Simulation summary

When Zn4Cd2S2TeSe3 (No. 8) is calculated with PET-OMAD-S+D3(BJ) (machine-learned potential), the mean atomic volume is 23.3 Å^3/atom.
When TaSn2S2Se4 (C2/m) is calculated with rev-vdW-DF2, the mean atomic volume is 24.4 Å^3/atom.
We ran MACE-MPA-0 (machine-learned potential) on RhCo4RuMoTa (No. 38) (under uniaxial strain of -1.5% in the [100] direction) and found that its mean atomic volume is 12.7 Å^3/atom.
We ran SevenNet-0 (machine-learned potential) on Sc4P3S (No. 65) (biaxially strained by +0.8% in the (100) plane) and found that its mean atomic volume is 18.8 Å^3/atom.
We ran rev-vdW-DF2 on SiAsH6F (R3m) and found that its mean atomic volume is 15.3 Å^3/atom.
We ran r²SCAN on Ti4Co3IrP4 (titanium cobalt iridium phosphide) (No. 215) and found that its mean atomic volume is 14.0 Å^3/atom.
When Zr2Hf2Se7Te (No. 6) (under uniaxial strain of -1.5% in the [100] direction) is calculated with MACE-MPA-0+D3(BJ) (machine-learned potential), the mean atomic volume is 24.7 Å^3/atom.
When intermetallic Pt2Pd5 (No. 12) (biaxially strained by -1% in the (001) plane) is calculated with EAM (force field), the mean atomic volume is 14.5 Å^3/atom.
We ran BEEF-vdW on NbAs2 (C2/m) (+1.2% biaxial strain in the (001) plane) and found that its mean atomic volume is 18.9 Å^3/atom. Measurements on unstrained NbAs2 (C2/m) find a volume of 18.01 Å³/atom (295 K, diffraction).
When Zr3ReAl3Si2 (zirconium rhenium aluminum silicide) (No. 189) is calculated with BLYP, the mean atomic volume is 18.2 Å^3/atom.
When spinel Fe2CoO4 is calculated with r²SCAN, the mean atomic volume is 10.7 Å^3/atom.
We ran WC on Ba2CoZnO2S2 (P3m1) and found that its mean atomic volume is 20.5 Å^3/atom.
When intermetallic HfTaAg (No. 129) is calculated with HSE06, the mean atomic volume is 19.0 Å^3/atom.
We ran HSE06+D3 on PS2 (No. 5) and found that its mean atomic volume is 24.2 Å^3/atom.
We ran PBEsol on intermetallic LaCo (No. 63) and found that its mean atomic volume is 21.0 Å^3/atom.
We ran PET-OMAD-S (machine-learned potential) on CdAg2GeSSe3 (No. 38) and found that its mean atomic volume is 24.8 Å^3/atom.